Computed values

Ag3AlB8 in P6/mmm by r²SCAN -> formation energy 0.34 eV per atom
orthorhombic LuScS₂BrCl in Pmm2 by DD-RSH-CAM -> calculated smallest direct gap 4.255 eV
trigonal Al₆N₅P in P31m by r²SCAN -> lowest optical phonon at the zone centre (negative if imaginary) 211.2 cm⁻¹, mean lattice thermal conductivity at 300 K 81.27 W/(m K), lattice thermal conductivity across the c axis at 300 K 78.58 W/(m K), lattice thermal conductivity along the c axis at 300 K 86.65 W/(m K), mean lattice thermal conductivity at 300 K with a single isotope of each element 81.30 W/(m K)
orthorhombic SiSn in Pmma, +2.4% biaxial strain in the (001) plane by GFN1-xTB (tight binding) -> volume 27.3 Å³ per atom
Cs2Al2P2S in C2/m, -2% biaxial strain in the (001) plane by PBEsol -> lowest optical phonon at the zone centre (negative if imaginary) 43.34 cm⁻¹
InGaTe in P3m1, -2% uniaxial strain along [0001] by HSE06 -> density of states within about 0.2 eV of the Fermi level 0.199 states/eV per atom, mean Fermi velocity 6.736 10⁵ m/s, energy relative to the unstrained cell -0.390 meV/atom, uniaxial stress, positive in tension -0.066 GPa
orthorhombic Ga₃AlSb₄ in Amm2, +2.4% uniaxial strain along [001], other dimensions held by PBEsol -> energy relative to the unstrained cell 4.080 meV/atom, uniaxial stress, positive in tension 1.807 GPa
trigonal Al₃AsSb₂ in P-3m1 by PET-MAD-S 1.6 (machine-learned potential) -> formation energy -0.05 eV per atom
rock-salt barium monoxide in Fm-3m, +0.5% biaxial strain in the (001) plane by HSE06 -> calculated band gap 3.24 eV; vs measured: unstrained BaO (Fm-3m): band gap 3.9 eV
tetragonal MoPtAl₂ in P4/mmm, -2% biaxial strain in the (001) plane by r2SCAN-L -> density of states within about 0.2 eV of the Fermi level 0.763 states/eV per atom, mean Fermi velocity 2.841 10⁵ m/s, energy relative to the unstrained cell 4.323 meV/atom, mean in-plane stress, positive in tension -2.356 GPa
trigonal GaGeSb in P-3m1 by PET-OMAD-S (machine-learned potential) (remark: without LO-TO splitting) -> highest zone-center phonon 245 cm⁻¹
monoclinic SnSe₂O₆ in P2₁/c by SCAN+rVV10 -> formation energy -1.23 eV per atom
tetragonal Zr₂PdGa in P4/mmm by PBEsol (remark: without LO-TO splitting) -> highest zone-center phonon 210 cm⁻¹
tetragonal BaTiN₂ in I-42d by PET-MAD-S 1.6 (machine-learned potential) -> bulk modulus 101 GPa
rhombohedral PtTe in R-3m by OFR2 -> density of states within about 0.2 eV of the Fermi level 0.470 states/eV per atom, mean Fermi velocity 7.812 10⁵ m/s
cubic Ti₆SiAs in Pm-3 by HSE06 -> calculated band gap 0.00 eV
VRu2 in Immm, -1.6% biaxial strain in the (100) plane by MS2 -> density of states within about 0.2 eV of the Fermi level 1.285 states/eV per atom, mean Fermi velocity 3.510 10⁵ m/s
tetragonal BaSr₂Ga in P4mm by PET-OMAD-S (machine-learned potential) -> formation energy -0.19 eV per atom
orthorhombic KLaGe₂O₆ in Imm2 by LC-ωPBE (remark: doubtful) -> lowest optical phonon at the zone centre (negative if imaginary) 80.35 cm⁻¹
W6RhNi in Pm-3 by r²SCAN -> density 17.46 g/cm³, mean distance to the nearest neighbour 2.532 Å, lattice constant a 4.936 Å, mean distance from the W site to its 14 nearest neighbours 2.868 Å
hydrogen chloride phase III, at 1 GPa by rVV10 (remark: without LO-TO splitting) -> highest zone-center phonon 2509 cm⁻¹; vs measured: HCl (Cmc21) at ambient pressure: highest zone-centre phonon 2748 cm⁻¹ (77 K, vibrational spectroscopy)
CrVO4-type InPO4 in Cmcm by r²SCAN (remark: without LO-TO splitting) -> highest zone-center phonon 1110 cm⁻¹
cubic TiRuAl₂ in F-43m by PBEsol -> hole mass (harmonic mean over directions) 0.611 m_e, shear modulus (Hill average) 55.18 GPa, Young's modulus (Hill average) 149.6 GPa, elastic constant C11 192.8 GPa, elastic constant C12 161.7 GPa
La5YAu4Li2 in I4mm by PBEsol -> bulk modulus 46 GPa
monoclinic Na₃LiZr₂Se₆ in C2/m by r²SCAN -> hole mass (harmonic mean over directions) 0.512 m_e, highest zone-centre vibration of the computed cell 295.2 cm⁻¹, energy of mixing from Na2ZrSe3 and Li2ZrSe3 in the C2/m structure 6.953 meV/atom
orthorhombic YScN₂ in Cmmm by MS0 -> electron effective mass 0.22 electron masses
BiSbIn2O6 in R3 by MACE-MPA-0+D3(BJ) (machine-learned potential) -> bulk modulus 70 GPa
trigonal InGaAl₂P₄ in P3m1 by SCAN+rVV10 -> formation energy -0.53 eV per atom
cubic MgNi₃S₄ in P-43m by BEEF-vdW -> calculated band gap 0.00 eV
monoclinic NiBi₂ in C2/m, +1.6% uniaxial strain along [001] by r²SCAN -> calculated band gap 0.00 eV
tetragonal Au₅Pt in P4/mmm by PBEsol (remark: without LO-TO splitting) -> highest zone-center phonon 165 cm⁻¹
tetragonal Si₇C in I-42m by AK13 -> calculated band gap 1.23 eV